compound, symmetry, system, measured, method, remark, calculated band gap [eV]
Pb2GeSiS8, C2/m, -, -, PBEsol, -, 0.00
zinc telluride, P42/mnm, -, ZnTe (F-43m): band gap 2.26 eV (bulk), PBEsol0, -, 3.01
Tl2PtF6, Fm-3m, with the lattice vectors of Cs2PtF6, -, rev-vdW-DF2, -, 2.50
SrCaAl2Si2O8F2, C2, -, -, DD-RSH-CAM+SOC, -, 9.63
LaSc3, P-6m2, -, -, HSEsol, -, 0.00
nickel stannate, R3c, -, -, r2SCAN50, not the ground state, 7.02
Ag4NiAu, P4/mmm, -, -, HISS, -, 0.00
chalcopyrite ZnGeAs2, I-42d, -, "band gap 1.15 eV (chalcopyrite, 300 K)", LC-ωPBE, -, 5.80
HgIn2Se4, P-42m, -, HgIn2Se4 (I-4): band gap 1.45 eV, optB88-vdW, -, 0.54
GdCo2IrPt2, Imma, -, -, PBEsol+DMFT, 4f levels left out, 0.00
Mg3Zn2S5, R3m, -, -, r2SCAN, -, 3.06
cubic perovskite BaMoO3, -, uniaxial strain ε = -0.5% along [001], -, WC, -, 0.00
CN6O, Pnma, under an applied pressure of 4 GPa, -, B3LYP, -, 4.98
CsClF, I4/mmm, -, -, r2SCAN, -, 3.54
WVS2Se2, P3m1, -, -, mBEEF, -, 0.00
Mg4Se3O, Pm-3m, -, -, DD-r2SCANH, -, 3.09
sphalerite (zinc sulfide), -, +1.6% equibiaxial strain in (110), "unstrained ZnS (sphalerite, F-43m): band gap 3.6 eV", DD-RSH-CAM, -, 3.83
ZnAu2Al, P63/mmc, with the lattice vectors of MgAu2Al, -, SOGGA, -, 0.00
In3GaSe3S, Cm, under an applied pressure of 2 GPa, -, r2SCAN+D3(BJ), -, 1.01
strontium orthostannate, Pbam, -, "Sr2SnO4 (Cmce): optical gap 4.6 eV (roughly, at an unstated temperature, by optical absorption)", GW (G0W0@HSE06), -, 4.76
Sc4ZrCu, P4/mmm, -, -, r2SCAN+SOC, -, 0.00
TaV3P2, I4mm, -, -, HSE06, -, 0.00
SnSTe, I212121, -3% uniaxial strain along [100], -, HSE06, -, 1.78
KNbO2, R3m, -, -, M06-SX, -, 2.22